Calculated properties

Q: What does r²SCAN give for MnFeNi6 (space group P4/mmm) (+3.6% strain applied along the [001] axis)?
A: The density of states within about 0.2 eV of the Fermi level is 0.468 states/eV per atom, the spin polarisation near the Fermi level is -38.56 % and the largest spin moment on one atom is 3.688 μB.

Task: estimate the GGA-PBEsol result for LuRuB (space group P-62m) (biaxially strained by -1% in the (0001) plane) (remark: doubtful).
Answer: density of states within about 0.2 eV of the Fermi level 0.697 states/eV per atom and energy relative to the unstrained cell 2.193 meV/atom

Q: What does SCAN give for Pb3HgVP4 (space group P-43m) (P = 8 GPa) (remark: doubtful)?
A: The density of states within about 0.2 eV of the Fermi level is 0.453 states/eV per atom.

Task: estimate the rev-vdW-DF2 result for SnSiAs2 (space group P3m1).
Answer: density of states within about 0.2 eV of the Fermi level 0.405 states/eV per atom and mean Fermi velocity 5.652 10⁵ m/s

Task: estimate the r²SCAN result for K2Mg3Ga3 (space group R3m).
Answer: density of states within about 0.2 eV of the Fermi level 0.278 states/eV per atom

Task: estimate the r2SCAN+rVV10 result for TiReS3Se (space group P3m1).
Answer: density of states within about 0.2 eV of the Fermi level 0.611 states/eV per atom

Q: What does LDA give for PtInAl (space group F-43m)?
A: The density of states within about 0.2 eV of the Fermi level is 0.373 states/eV per atom and the mean Fermi velocity is 11.02 10⁵ m/s.

Q: What does GGA-PBE give for Mg3O2Se (space group P-3m1) (on the lattice of Mg3O2S)?
A: The density of states within about 0.2 eV of the Fermi level is 0.064 states/eV per atom.

Task: estimate the RPBE result for CrMoC2 (space group R-3m).
Answer: density of states within about 0.2 eV of the Fermi level 0.498 states/eV per atom, mean Fermi velocity 3.845 10⁵ m/s, spin polarisation near the Fermi level 27.97 % and largest spin moment on one atom 1.702 μB

Task: estimate the LDA result for TiCo2Al (space group P4/mmm) (-2.4% strain applied along the [001] axis).
Answer: density of states within about 0.2 eV of the Fermi level 0.583 states/eV per atom, mean Fermi velocity 3.291 10⁵ m/s, energy relative to the unstrained cell 5.181 meV/atom and uniaxial stress, positive in tension -7.026 GPa

Q: What does GGA-PBE give for In2GaAs2Sb (space group I4mm) (remark: doubtful)?
A: The density of states within about 0.2 eV of the Fermi level is 0.575 states/eV per atom.

Task: estimate the vdW-DF2 result for C15 TaV2 (space group Fd-3m) (-4.5% biaxial strain in the (001) plane, other dimensions held).
Answer: density of states within about 0.2 eV of the Fermi level 1.063 states/eV per atom

Task: estimate the r²SCAN result for Mo3Ga (space group Cmmm).
Answer: density of states within about 0.2 eV of the Fermi level 0.529 states/eV per atom and mean Fermi velocity 5.628 10⁵ m/s

Task: estimate the PW91 result for CsCl-type RhFe.
Answer: density of states within about 0.2 eV of the Fermi level 1.024 states/eV per atom, mean Fermi velocity 3.106 10⁵ m/s, spin polarisation near the Fermi level -73.90 % and largest spin moment on one atom 3.137 μB
Measurements on RhFe (Pm-3m) find an ordered moment of 3.3 μB (for Fe, neutron diffraction).

Task: estimate the GGA-PBEsol result for VMoAs2 (space group P3m1).
Answer: density of states within about 0.2 eV of the Fermi level 0.649 states/eV per atom

Q: What does GGA-PBEsol give for VMoCo2Si2 (space group P-4m2) (P = 4.5 GPa) (remark: doubtful)?
A: The density of states within about 0.2 eV of the Fermi level is 0.939 states/eV per atom.

Task: estimate the GGA-PBEsol result for TaNb4N5 (space group P-6m2).
Answer: density of states within about 0.2 eV of the Fermi level 0.100 states/eV per atom

Task: estimate the SCAN result for NaSr2CBr (space group P4mm).
Answer: density of states within about 0.2 eV of the Fermi level 0.224 states/eV per atom

Q: What does WC give for ZrWSi4 (space group C2/m) (in the unit cell of NbWSi4)?
A: The density of states within about 0.2 eV of the Fermi level is 0.320 states/eV per atom.

Q: What does WC give for bcc niobium (P = 6 GPa)?
A: The density of states within about 0.2 eV of the Fermi level is 1.432 states/eV per atom and the mean Fermi velocity is 5.920 10⁵ m/s.

Q: What does rev-vdW-DF2 give for TiW2 (space group P-3m1)?
A: The density of states within about 0.2 eV of the Fermi level is 1.049 states/eV per atom and the mean Fermi velocity is 3.831 10⁵ m/s.

Q: What does PBEsol+D3(BJ) give for NaSb2 (space group Fd-3m) (in the unit cell of NaBi2) (remark: doubtful)?
A: The density of states within about 0.2 eV of the Fermi level is 0.361 states/eV per atom.

Task: estimate the GGA-PBE result for RuRh4Al5 (space group P4/m).
Answer: density of states within about 0.2 eV of the Fermi level 0.158 states/eV per atom

Task: estimate the GGA-PBE result for a sheet of FeCoO4 (+1% biaxial strain in its plane).
Answer: density of states within about 0.2 eV of the Fermi level 0.573 states/eV per atom, spin polarisation near the Fermi level -89.10 % and largest spin moment on one atom 1.968 μB

Q: What does GGA-PBEsol give for Hf2Ti2VN5 (space group C2/m) (+2% biaxial strain in the (001) plane, other dimensions held)?
A: The density of states within about 0.2 eV of the Fermi level is 0.405 states/eV per atom, the energy relative to the unstrained cell is 16.64 meV/atom and the mean in-plane stress, positive in tension is 12.81 GPa.

Q: What does GGA-PBE give for sodium zinc antimonide (NaZnSb) (space group P4/nmm) (remark: doubtful)?
A: The density of states within about 0.2 eV of the Fermi level is 0.116 states/eV per atom.

Q: What does GGA-PBE give for ZrNb7 (space group P2/m) (biaxially strained by -2.25% in the (100) plane)?
A: The density of states within about 0.2 eV of the Fermi level is 1.445 states/eV per atom.

Q: What does r²SCAN give for Mo6BC3 (space group Amm2)?
A: The density of states within about 0.2 eV of the Fermi level is 0.542 states/eV per atom.

Task: estimate the r²SCAN result for TaWMo (space group P3m1).
Answer: density of states within about 0.2 eV of the Fermi level 0.693 states/eV per atom and mean Fermi velocity 5.672 10⁵ m/s

Q: What does GGA-PBE give for PdNiGeSi (space group Pm)?
A: The density of states within about 0.2 eV of the Fermi level is 0.286 states/eV per atom.

Q: What does GGA-PBE give for TiGeSi (space group F222) (biaxially strained by -1% in the (001) plane)?
A: The density of states within about 0.2 eV of the Fermi level is 0.372 states/eV per atom, the energy relative to the unstrained cell is 2.591 meV/atom and the mean in-plane stress, positive in tension is -2.702 GPa.

Q: What does LDA give for LiMgPdSn (space group F-43m)?
A: The density of states within about 0.2 eV of the Fermi level is 0.268 states/eV per atom and the mean Fermi velocity is 9.719 10⁵ m/s.